r2SCAN+rVV10 run on Mg2ZnTe3 (Cc, no. 9) finished: G-modulus = 16 GPa, Young's modulus of elasticity = 43 GPa
r2SCAN meta-GGA run on BaRuO4 (I4_1/a, no. 88) finished: density = 5.01 g/cm^3, formation energy with respect to competing phases = 8 meV atom⁻¹, crystal binding energy relative to isolated atoms = 5.09 eV/atom
r2SCAN meta-GGA run on CaGa2GeN4 (I-42m) finished: mean atomic volume = 12.5 Å^3/atom
r2SCAN meta-GGA run on Rb2CuVS4 (Fddd, no. 70) finished: mean atomic volume = 26.9 Å^3/atom [measured: volume 26.55 Å³/atom (293 K, diffraction)]